CaF2 in Fm-3m | PBEsol (remark: without LO-TO splitting) | top optical phonon: 319 cm⁻¹ [measured: highest zone-centre phonon 320 cm⁻¹ (fluorite, Raman spectroscopy)]
Mg2AlNbO6 in Fm-3m | MACE-MPA-0 (machine-learned potential) (remark: without LO-TO splitting) | top optical phonon: 917 cm⁻¹
WSeTe in C2/m, -3% biaxial strain in the (100) plane, other dimensions held | r2SCAN+D3(BJ) (remark: without LO-TO splitting) | top optical phonon: 302 cm⁻¹
L10 VIr | MACE-MPA-0 (machine-learned potential) (remark: without LO-TO splitting) | top optical phonon: 218 cm⁻¹
Sc2GaP in Cmcm, +0.5% biaxial strain in the (001) plane | MACE-MPA-0 (machine-learned potential) (remark: without LO-TO splitting) | top optical phonon: 350 cm⁻¹
MgAl2TiO6 in R3 | rigid-ion Morse (force field) (remark: without LO-TO splitting) | top optical phonon: 851 cm⁻¹
PbSnSSe in R3m, +1.6% axial strain along [1-100] at fixed cross-section | PBEsol (remark: doubtful: the cells may differ in a second way, such as a distortion that only some of them made, so their differences needn't come from the stated change; without LO-TO splitting) | top optical phonon: 221 cm⁻¹
Na2CoSnI6 in R3 | MACE-MPA-0 (machine-learned potential) (remark: without LO-TO splitting) | top optical phonon: 124 cm⁻¹
Tl2PdHgBr6 in C2/m, lattice parameters set to Tl2PdHgCl6 values | PBEsol (remark: without LO-TO splitting) | top optical phonon: 270 cm⁻¹
CdGaAsSe in R3m | PET-OMat-S+D3(BJ) (machine-learned potential) (remark: without LO-TO splitting) | top optical phonon: 245 cm⁻¹
NaLi2V3O6 in Cm | r2SCAN (remark: without LO-TO splitting) | top optical phonon: 731 cm⁻¹
WCu5 in Cmmm | PBEsol (remark: without LO-TO splitting) | top optical phonon: 238 cm⁻¹